We ran r2SCAN on Mg2CuAsS (No. 156) and found that its theoretical least direct gap is 0.70 eV.
When CaCu2As2 (No. 139) is calculated with r2SCAN, the share of sunlight that a flat surface absorbs is 52 %, the plasmonic quality −ε1/ε2 at 800 nm is 0.34, the reflectance at 800 nm is 49 %, the transmittance of daylight through a film 10 nm thick is 47 %, the contrast of the reflectance between polarisations at 800 nm is 41 points and the ratio of the second-greatest to the greatest of the three principal plasma energies is 1.
We ran LDA on Ta3Te2 (I4/mmm) and found that its magnetic moment is 0.00 μB/atom.
When Li2BaSnSe4 (No. 121) is calculated with r2SCAN, the formation energy is -1.37 eV/atom.
When SrBeF4 (No. 88) is calculated with r2SCAN, the formation energy is -3.91 eV/atom.
We ran r2SCAN on Sr2BiNbO6 (No. 146) and found that its electronic permittivity is 4.49, its lowest optical vibration at Γ is 50 cm⁻¹ and its highest vibration at Γ, with the longitudinal shift is 767 cm⁻¹.
We ran r2SCAN on Ti3SnH2 (P42/mmc) and found that its lowest optical vibration is 109 cm⁻¹, its highest vibration at Γ, without the longitudinal shift is 1478 cm⁻¹ and its frequency of H in step with its own copies is 1259 cm⁻¹.
We ran r2SCAN on natrotantite (Na2Ta4O11) and found that its static dielectric constant is 53.8.
We ran PBEsol on KOs2O6 (No. 225) and found that its density is 7.80 g/cm³ and its states at Fermi level is 0.44 per eV per atom.
We ran HSE06 on Rb2Ge2O5 (No. 15) and found that its theoretical band gap is 5.07 eV.
When rock-salt LaSb (Fm-3m) is calculated with r2SCAN, the density is 6.12 g/cm³, the energy above competing phases is -291 meV/atom, the cohesive energy is 4.77 eV/atom and the states at Fermi level is 0.06 per eV per atom. In the lab, it shows a cohesive energy of 913 kJ/mol (heats of formation).
We ran r2SCAN on LiMgVO4 (I212121) and found that its static dielectric constant is 8.0. Experiment gives LiMgVO4 (Cmcm) a static permittivity of 9.1 (microwave dielectric measurement).